Task: estimate the DFT (PBEsol) result for HgHfO3 (R-3c) (compare: mixture).
Answer: volume in PBEsol 12.93 Å³ per atom and formation energy in PBEsol -2.199 eV per atom

Q: What does DFT (PBEsol) give for Na₂ZnO₂ (Ibam) (compare: structure)?
A: The volume in PBEsol is 13.18 Å³ per atom and the formation energy in PBEsol is -1.371 eV per atom.
As measured, Na2ZnO2 (phase not stated) has a formation enthalpy of -188 kcal/mol (298 K).

Q: What does DFT (PBEsol) give for LiTl₂LuF₆ (Fm-3m) (compare: mixture)?
A: The volume in PBEsol is 15.04 Å³ per atom and the formation energy in PBEsol is -2.863 eV per atom.

Q: What does DFT (PBEsol) give for RbBiTi2O6 (R3m) (compare: mixture)?
A: The volume in PBEsol is 12.63 Å³ per atom and the formation energy in PBEsol is -2.445 eV per atom.

Q: What does DFT (PBEsol) give for palmierite-type Ba3Nb2O8 (R-3m) (compare: mixture)?
A: The volume in PBEsol is 16.98 Å³ per atom and the formation energy in PBEsol is -2.955 eV per atom.
As measured, Ba3Nb2O8 (R-3m) has a volume of 17.29 Å³/atom (diffraction).

Task: estimate the DFT (PBEsol) result for L21 MgNi₂Sb (compare: mixture).
Answer: volume in PBEsol 14.14 Å³ per atom and formation energy in PBEsol -0.252 eV per atom
When MgNi2Sb (Fm-3m) is measured, the volume is 13.84 Å³/atom (diffraction).

Q: What does DFT (PBEsol) give for ZnPdF₆ (R-3) (compare: mixture)?
A: The volume in PBEsol is 12.25 Å³ per atom and the formation energy in PBEsol is -1.677 eV per atom.
As measured, ZnPdF6 (R-3) has a volume of 12.10 Å³/atom (diffraction).

Task: estimate the DFT (PBEsol) result for MnO₂ (manganese dioxide) (P2/m) (compare: structure).
Answer: volume in PBEsol 10.03 Å³ per atom, formation energy in PBEsol -1.686 eV per atom and largest moment on an atom in PBEsol 2.47 μB
As measured, MnO2 (P42/mnm) has a volume of 9.30 Å³/atom (diffraction). As measured, MnO2 (pyrolusite, P42/mnm) has a formation enthalpy of -520.9 kJ/mol (298 K).

Q: What does DFT (PBEsol) give for ScCuGe (P-62m) (compare: elements)?
A: The volume in PBEsol is 15.71 Å³ per atom and the formation energy in PBEsol is -0.717 eV per atom.

Q: What does DFT (PBEsol) give for demicheleite-(Cl) (bismuth sulfochloride) (compare: mixture)?
A: The volume in PBEsol is 25.48 Å³ per atom and the formation energy in PBEsol is -0.703 eV per atom.
Experiment gives it a volume of 25.79 Å³/atom (diffraction) and a formation enthalpy of -207.5 kJ/mol (powder, 298 K, decomposition pressure measurements).

Q: What does DFT (PBEsol) give for Sn3Ge2O10 (P21/c) (compare: mixture)?
A: The volume in PBEsol is 10.86 Å³ per atom and the formation energy in PBEsol is -1.684 eV per atom.